{"formula": "tetragonal Ti3In", "sg": "I4/mmm", "case": "under uniaxial strain of +2% in the [001] direction, other dimensions fixed", "xc": "HSE", "calculated band gap Eg [eV]": 0.00}
{"formula": "cubic Mn2CoGe", "sg": "F-43m", "case": "[110], [001] shear strain component = +3%", "xc": "r²SCAN", "remark": "doubtful: the run may have ended in a false, metastable or unconverged electronic or spin state", "average DOS within approximately ±0.2 eV of the Fermi level [states/eV per atom]": 0.449, "mean Fermi velocity ⟨vF⟩ [10⁵ m/s]": 4.294, "spin polarisation in the vicinity of the Fermi level [%]": -17.05, "maximum local spin moment [μB]": 3.828, "strain energy per atom [meV per atom]": 2.751, "shear stress component [GPa]": 2.169}
{"formula": "hexagonal Ti3Ga", "sg": "P6_3/mmc", "case": "in the Ti3Sn lattice", "xc": "HSE12s", "calculated band gap Eg [eV]": 0.00}
{"formula": "cubic In3Pb", "sg": "Pm-3m", "xc": "GGA-PBEsol", "incompressibility [GPa]": 44}
{"formula": "tetragonal Hf5Ni", "sg": "P4/mmm", "xc": "r²SCAN", "average DOS within approximately ±0.2 eV of the Fermi level [states/eV per atom]": 0.956}
{"formula": "orthorhombic Ti4Ta4SiGe3", "sg": "Amm2", "case": "+1.2% (100) biaxial strain", "xc": "MACE-MPA-0 (machine-learned potential)", "atomic volume [Å³/atom]": 17.4}
{"formula": "monoclinic SnFBr", "sg": "C2/m", "case": "under an applied pressure of 4 GPa", "xc": "HSE", "calculated band gap Eg [eV]": 2.76}
{"formula": "trigonal ZrTi2Pd3Si3", "sg": "P3m1", "xc": "PET-OMat-S (machine-learned potential)", "lowest Γ-point phonon frequency excluding acoustic modes (imaginary reported as negative) [cm-1]": 80.01}
{"formula": "rhombohedral SrSb2SnO6", "sg": "R3", "case": "uniaxial strain ∥ [0001]: +3%", "xc": "evGW@r2SCAN", "calculated band gap Eg [eV]": 5.34}
{"formula": "La4Te3SeCl4", "sg": "Fmm2", "xc": "SevenNet-0+D3(BJ) (machine-learned potential)", "enthalpy of formation [eV atom⁻¹]": -2.02}
{"formula": "monoclinic Y2TaNbO8", "sg": "C2", "xc": "LDA", "remark": "doubtful", "me* [m_0]": 2.01}
{"formula": "orthorhombic RhAsS", "sg": "Pca2_1", "xc": "N12", "atomic volume [Å³/atom]": 15.8}
{"formula": "TiRhPdCu", "sg": "Pmmm", "xc": "GGA-PBEsol", "average DOS within approximately ±0.2 eV of the Fermi level [states/eV per atom]": 0.244, "mean Fermi velocity ⟨vF⟩ [10⁵ m/s]": 3.441, "Hill shear modulus [GPa]": 94.71, "Hill Young's modulus EH [GPa]": 246.9, "Voigt-Reuss-Hill Poisson ratio ν_VRH": 0.304, "longitudinal sound speed in the polycrystalline material [km s⁻¹]": 5.830}
{"formula": "tetragonal Zr2AgZn", "sg": "P4/mmm", "xc": "GGA-PBEsol", "atomic volume [Å³/atom]": 18.5}
{"formula": "rhombohedral CsOsF6", "sg": "R-3", "case": "under uniaxial strain of +3% in the [1-100] direction, other dimensions fixed", "xc": "r2SCAN0", "calculated band gap Eg [eV]": 5.03}
{"formula": "calcite-type InBO3", "sg": "R-3c", "xc": "HSE", "atomic volume [Å³/atom]": 10.5, "lab value": "volume = 10.36 Å³/atom (296 K, diffraction)"}
{"formula": "tetragonal WCo2Ni", "sg": "P4/mmm", "xc": "r²SCAN", "lowest Γ-point phonon frequency excluding acoustic modes (imaginary reported as negative) [cm-1]": 136.7}
{"formula": "tetragonal AgInGeSe4", "sg": "I-4", "xc": "LDA", "calculated band gap Eg [eV]": 0.73, "lab value": "AgInGeSe4 (tetragonal): band gap = 1.58 eV"}
{"formula": "Sr2Mg3O5", "sg": "Immm", "xc": "LDA", "remark": "doubtful: it includes the strain energy of another functional's geometry", "enthalpy of formation [eV atom⁻¹]": -2.97}
{"formula": "tetragonal Ba2CdWO6", "sg": "I4/m", "xc": "LDA", "remark": "doubtful", "directionally averaged hole effective mass (harmonic mean) [m_0]": 0.722}
{"formula": "orthorhombic Al2Te5", "sg": "Cmc2_1", "xc": "r2SCAN+D3(BJ)", "crystal density [g/cm3]": 4.993, "mean nearest-neighbor separation [Å]": 2.663, "lattice parameter a [Å]": 4.164, "b [Å]": 16.02, "lattice parameter c [Å]": 13.80, "mean bond length between the Al site and its 4 nearest neighbours [Å]": 2.650}
{"formula": "cubic ScCuNiSn", "sg": "F-43m", "xc": "WC", "average DOS within approximately ±0.2 eV of the Fermi level [states/eV per atom]": 0.414, "mean Fermi velocity ⟨vF⟩ [10⁵ m/s]": 4.408}
{"formula": "rhombohedral CaSrSTe", "sg": "R3m", "xc": "rVV10", "me* [m_0]": 0.40}
{"formula": "antiperovskite Mn4N", "xc": "PBEsol+DMFT", "maximum dynamically screened moment of a d shell in the paramagnetic state [μB]": 3.865, "max. d-shell μ_inst [μB]": 3.955}